Simulation summary

formula; symmetry; method; result; experiment
MgCdS2; P3m1; r2SCAN; "hole mass (in the ab plane) 2.2 m_e; hole mass (along c) 1.8 m_e"; -
Sr3Rh4Si4; I-43m; r2SCAN; energy of formation -0.9 eV/atom; -
Sr2AlSbS5; Cmc21; r2SCAN; energy of formation -1.6 eV/atom; -
SrAgIn₄; No. 63; r2SCAN; states at the Fermi level 0.30 per eV per atom; -
NiCo₃O₈; No. 166; r²SCAN+U+rVV10; electron mass (in the ab plane) 3.1 m_e; -
YFeGe₂O₇; No. 12; r²SCAN+U; volume 12 Å³/atom; YFeGe2O7 (P21/m): volume 12.26 Å³/atom (diffraction)
Yb4Mg3H14; P-62m; r2SCAN; "electron density of states mass 3.0 m_e; effective density of conduction states at 300 K 1.3e+20 per cm³; distance to the next conduction band 0.00 eV; distance to the next valence band 0.00 eV"; -
Rb₂(O₂)(OH); No. 69; r2SCAN; net moment 0.0 μB/atom; -